Simulation summary

Task: estimate the WC result for Sc2TeSe [P-6m2].
Answer: density of states within about 0.2 eV of the Fermi level 0.708 states/eV per atom and mean Fermi velocity 2.889 10⁵ m/s

Task: estimate the r2SCAN+rVV10 result for Sb substituting for Zr (next to 6 S) in Zr3S3Se2Te [P3m1] (1 in 12).
Answer: substitution energy 4.74 eV

Task: estimate the r2SCAN result for Ca4MgCo3S8 [Fmm2].
Answer: formation energy -1.41 eV per atom

Q: What does r2SCAN+D3(BJ) give for a neutral zirconium vacancy (V_Zr) (next to 4 Se and 2 Te) in Zr2Ti2Se5Te3 [P1] (36-atom supercell)?
A: The density of states within about 0.4 eV of the Fermi level is 0.302 states/eV per atom.

Task: estimate the r2SCAN result for K2IrBr6 [C2/m].
Answer: lattice constant a 12.32 Å, lattice constant b 7.384 Å, lattice constant c 7.557 Å, density 4.539 g/cm³, mean distance to the nearest neighbour 2.681 Å and β of the conventional cell 127.1 °

Q: What does r2SCAN give for the (10-11) face of Ca4Pt3 [R-3m] (8.3 Å thick)?
A: The density of states within about 0.2 eV of the Fermi level is 0.546 states/eV per atom.

Task: estimate the PBEsol result for tin substituting for tantalum (Sn_Ta) in TaSi2 [P3212] (sublattice concentration 1/9).
Answer: density of states within about 0.4 eV of the Fermi level 0.321 states/eV per atom

Q: What does PBEsol+DMFT give for TiHf2NbO8 [Cmmm]?
A: The calculated band gap is 0.69 eV.

Q: What does LDA give for the (001) face of Ru4Ni3 [C2/m] (22.8 Å thick)?
A: The density of states within about 0.2 eV of the Fermi level is 1.178 states/eV per atom.

Q: What does HISS give for a slab cut parallel to the (100) plane of Co3PtPd2 (approximately 11 Å thick, indexed in the ordered unit cell, with Cu on the outermost Pd sites)?
A: The net magnetic moment is 1.18 μB per atom.

Q: What does LDA give for silver substituting for silicon (Ag_Si) (12-fold site) in C49 TiSi2 [Cmcm] (sublattice concentration 1/20) (remark: doubtful: it includes the strain energy of another functional's geometry)?
A: The substitution energy is 1.37 eV.

Q: What does r2SCAN+D3(BJ) give for orthorhombic CuGeO3 [Pmma]?
A: The volume is 11.7 Å³ per atom.
Measurements on CuGeO3 (Pmma) find a volume of 11.98 Å³/atom (diffraction).

Q: What does HSE03+SOC give for the (001) face of AuCuSeS3 [P21/m] (22.9 Å thick)?
A: The calculated band gap is 1.12 eV.

Q: What does r2SCAN+SOC give for the (11-20) face of Pd3AuSn6 [R-3m] (8.8 Å thick) (remark: doubtful: it includes the strain energy of another functional's geometry)?
A: The surface energy is 0.72 J/m².

Q: What does r2SCAN+SOC give for neutral nitrogen on the carbon site (N_C) in HfTi4C2N3 [C2/m] (30-atom host supercell, chemical potentials taken from the elemental phases) (remark: doubtful: it includes the strain energy of another functional's geometry)?
A: The formation energy is -1.58 eV.

Task: estimate the PET-MAD-S 1.6 (machine-learned potential) result for the (100) surface of Hg5S2Se2Te [I-4m2] (6.5 Å film).
Answer: surface energy 0.24 J/m²

Task: estimate the BLYP result for the (110) face of SrCa2Zn3 [P4/mmm] (7.8 Å thick).
Answer: work function 1.40 eV

Task: estimate the HSE06 result for ZrTiGe4O12 [C2].
Answer: calculated widest gap near the Fermi level 5.296 eV and calculated gap between filled and empty levels 5.296 eV

Task: estimate the r2SCAN result for a neutral Se vacancy (site 1 of 2) in LaMn4Se8 [R-3m] (26-atom cell, from the pure elements) (remark: doubtful).
Answer: formation energy 0.62 eV

Q: What does HSE06 give for the (110) surface of MgCu2In [Fm-3m] (6.6 Å film)?
A: The calculated band gap is 0.00 eV.

Task: estimate the PBEsol result for a slab cut parallel to the (001) plane of Mg2Zr2Zn (approximately 10 Å thick, indexed in the ordered unit cell, with Hg on the outermost Mg sites).
Answer: density of states within about 0.2 eV of the Fermi level 0.680 states/eV per atom

Q: What does HSE06 give for LaNi2In [P63/mmc]?
A: The calculated band gap is 0.00 eV.

Q: What does HSE03 give for a neutral niobium vacancy (V_Nb) (site 5 of 5) in Nb11Mo [C2/m] (36-atom supercell)?
A: The density of states within about 0.4 eV of the Fermi level is 1.127 states/eV per atom.

Q: What does LDA give for In6GaAs2PSb4 [Cm] (remark: doubtful: it includes the strain energy of another functional's geometry)?
A: The energy of mixing from In6GaAs3Sb4 and In6GaP3Sb4 in the Cm structure is -0.890 meV/atom.

Q: What does PBEsol give for In5AlAsP5 [R3]?
A: The mean electron effective mass is 0.07 electron masses.

Q: What does PBEsol give for potassium substituting for lanthanum (K_La) in CaLaSe2 [P4/mmm] (dopant: K, 6.25%)?
A: The density of states within about 0.4 eV of the Fermi level is 0.361 states/eV per atom.

Q: What does r2SCAN+SOC give for the (100) face of Au2InSn [Pmmn] (8.5 Å thick)?
A: The work function is 4.46 eV.

Q: What does PET-OMat-S (machine-learned potential) give for rhenium on a lattice site (Re_W) in alpha-W (sublattice concentration 1/32)?
A: The substitution energy is 0.13 eV.

Q: What does PET-OMat-S (machine-learned potential) give for Ga4Al2PSb3As2 [P1]?
A: The bulk modulus is 53 GPa.

Q: What does HSE06 give for Ba3In2As2P2 [Cm]?
A: The energy of mixing from Ba3In2As4 and Ba3In2P4 in the C2/m structure is 2.426 meV/atom.

Q: What does revTPSS give for KRhSe2 [R3m] (remark: doubtful: it includes the strain energy of another functional's geometry)?
A: The formation energy is -0.71 eV per atom.

Task: estimate the r2SCAN result for a neutral rhodium vacancy (V_Rh) (site 1 of 2) in Rh4PdAl5 [P4/mmm] (40-atom host supercell, chemical potentials taken from the elemental phases).
Answer: formation energy 2.34 eV